Simulation summary

BaGa2O4 (C2)
functional: PBEsol
static permittivity: 12

GeAsSe (Pnna)
functional: PET-MAD-S 1.6+D3(BJ) (machine-learned potential)
remark: without LO-TO splitting
top optical phonon: 313 cm-1

low cristobalite (SiO2), +3% [001] uniaxial strain
functional: HSE06
computed smallest direct gap: 7.337 eV
energy relative to the unstrained cell: 1.975 meV/atom
uniaxial stress, positive in tension: 1.419 GPa
expt.: unstrained SiO2 (P42/mnm): optical gap = 8.75 eV (single crystal, 290 K, optical absorption threshold)

Cu3Ga (Pm-3m)
functional: MS2
density of states within about 0.4 eV of the Fermi level: 0.294 states/eV per atom

InRb2CsI6 (R3)
functional: rev-vdW-DF2
computed smallest direct gap: 1.718 eV

InPt2Zn (Pmm2)
functional: SevenNet-0 (machine-learned potential)
volume: 17 Å³/atom

GaZnRh2 (P4/mmm)
functional: HSE12s
remark: without LO-TO splitting
top optical phonon: 241 cm-1

Mg2SiO4 (P-3m1)
functional: vdW-DF-cx
remark: doubtful: it includes the strain energy of another functional's geometry
energy of formation: -2.9 eV/atom
expt.: Mg2SiO4 (forsterite, Pnma): formation enthalpy = -2175.7 kJ/mol (298 K)

TiLiNO (Pmmn)
functional: PBEsol
bulk modulus: 154 GPa

AlIr2Sr2Si (P4mm), (001) plane strained biaxially by -4.5%, remaining dimensions unchanged
functional: HSE06
computed band gap: 0.0 eV

NbNiCuIn (F-43m)
functional: HSE06
bulk modulus: 165 GPa

B2PAs (P-4m2), 8 GPa
functional: HSE06
computed smallest direct gap: 1.971 eV